DFT results

When Ca2SnO4 (Pbam) is measured, the band gap is 5.05 eV. At the LDA level, Ca2SnO4 (calcium tin oxide) (space group Pbam) shows a calculated widest gap near the Fermi level of 2.563 eV and a calculated gap between filled and empty levels of 2.563 eV.
According to LDA, F6 Li1 P1 (space group R-3) (+3% biaxial strain in the (0001) plane, indexed on the ordered cell) has a calculated widest gap near the Fermi level of 7.205 eV and a calculated gap between filled and empty levels of 7.205 eV.
At the HSE level, H4 N2 Se1 Zn1 (space group P21) shows a calculated widest gap near the Fermi level of 3.670 eV and a calculated gap between filled and empty levels of 3.670 eV.
As measured, S1 Se1 W1 (P3m1) has an optical gap of 1.9 eV (film, 1 layer, 0 K, photoluminescence). At the r2SCAN+rVV10 level, S1 Se1 W1 (space group Pm) shows a calculated widest gap near the Fermi level of 0.994 eV and a calculated gap between filled and empty levels of 0.994 eV.
At the GGA-PBEsol level, Ti4Pt4Ge3Si (space group Amm2) shows a calculated widest gap near the Fermi level of 0.883 eV and a calculated gap between filled and empty levels of 0.883 eV.
According to GGA-PBE, Ta substituting for W in WMoO6 (space group P4mm) (1 in 4) has a calculated widest gap near the Fermi level of 0.415 eV and a calculated gap between filled and empty levels of 0.000 eV.
According to r²SCAN, ScGaAl2N4 (scandium gallium aluminum nitride) (space group Pm) ((010) biaxial strain ε = +3% (a {11-20} plane of the underlying hexagonal structure)) has a calculated widest gap near the Fermi level of 3.302 eV and a calculated gap between filled and empty levels of 3.302 eV.
In the lab, GaAl2N3 (alloy, P63mc) shows a band gap of 4.87 eV (film, optical transmittance and reflectance). At the GGA-PBEsol level, a neutral Al vacancy (site 1 of 2) in GaAl2N3 (space group Cmc21) (48-atom cell) shows a calculated widest gap near the Fermi level of 2.456 eV and a calculated gap between filled and empty levels of 0.481 eV.